DFT results

SnSSe, ultrathin sheet, -1.2% uniaxial strain along the shortest lattice vector; r2SCAN meta-GGA; average distance from each atom to its closest neighbor: 2.621 Å; thickness between the outermost atoms: 3.047 Å; shortest S–neighbor distance in the first coordination shell: 2.590 Å; distance from sulfur to the furthest atom in its first coordination sphere: 2.612 Å; transverse in-plane strain ε_trans: 0.298 %
Fe6GaSn (P-6m2), spins ferromagnetic; DFT (PBEsol); ΔE_f: -0.05 eV per atom
LuScN₂ (P4/mmm); DFT (PBE); crystal density: 8.302 g/cm^3; average distance from each atom to its closest neighbor: 2.312 Å; lattice constant a: 3.275 Å; length of lattice vector c: 4.623 Å; mean bond length between the Lu site and its 6 nearest neighbours: 2.314 Å
Sn₂Re₂SeTe₇ (P3m1); rVV10; calculated energy band gap: 0.00 eV
low-temperature phase MnBi; DFT (PBEsol); cell volume per atom: 21.7 Å^3/atom; vs expt.: volume = 24.50 Å³/atom (diffraction)
InGaSSe (Cm); DFT-LDA; electron effective mass: 0.20 m0
ZnO (P42/mnm); PET-MAD-S 1.6+D3(BJ) (machine-learned potential); G_Hill: 32.97 GPa; Young's modulus (Voigt–Reuss–Hill average): 91.69 GPa; total energy per atom referenced to the zinc-blende (B3) structure: 29.53 meV atom⁻¹; polycrystalline Poisson's ratio ν (Hill average): 0.391; aggregate compressional wave velocity V_P: 5.755 km/s; transverse acoustic velocity v_T in polycrystalline form: 2.438 km/s; vs expt.: ZnO (P63mc): shear modulus = 47 GPa, Young's modulus = 123.5 GPa (ceramic, pore-free), Poisson's ratio = 0.36 (polycrystal, 298 K); ZnO (hexagonal, point group 6mm, P63mc): longitudinal speed of sound = 6.4 km/s (single crystal, extensional mode); ZnO (zincite, P63mc): transverse speed of sound = 2.95 km/s
epsilon-Fe, (0001)-plane biaxial strain: +1%; MEAM (force field); cell volume per atom: 11.9 Å^3/atom; vs expt.: unstrained Fe (Im-3m): volume = 11.64 Å³/atom (10 K, diffraction)